First-principles data

When Ge3Si7 in Imm2, No. 44 is calculated with r²SCAN, the formation energy is 0.0 eV atom⁻¹.

We ran PBE on MoN2W in Pmm2, No. 25 ((010) biaxial strain, ε = +4.5%) and found that its longest N bond length in the first coordination shell is 2.283 Å and its out-of-plane strain normal to (010) is -2.732 %.

We ran LDA on Li2Mg in Fd-3m, No. 227 (ε_biax = +2% in the (001) plane, all other strains zero) (remark: without LO-TO splitting) and found that its top zone-centre optical mode is 525 cm^-1.

When PtS2Se2V in C2/m, No. 12 is calculated with HSEsol, the magnetic moment is 0.2 μ_B/atom.

Experimentally, NZr (Fm-3m) has a bulk modulus of 248 GPa. When rock-salt NZr in Fm-3m, No. 225 is calculated with TPSS, the compression modulus is 259 GPa.

We ran PBEsol+D3(BJ) on CIn2O in R-3m, No. 166 (remark: doubtful) and found that its density of states N(E) averaged over approximately E_F ± 0.4 eV is 0.180 states/eV per atom.

When Ag4O4W in I4/mmm, No. 139 is calculated with r²SCAN (remark: doubtful: it includes the strain energy of another functional's geometry), the formation energy is -0.8 eV atom⁻¹.

When GaInO3 in Cm, No. 8 (uniaxial strain ∥ [001]: +2%) is calculated with LDA (remark: doubtful), the directionally averaged hole effective mass (harmonic mean) is 1.868 m0.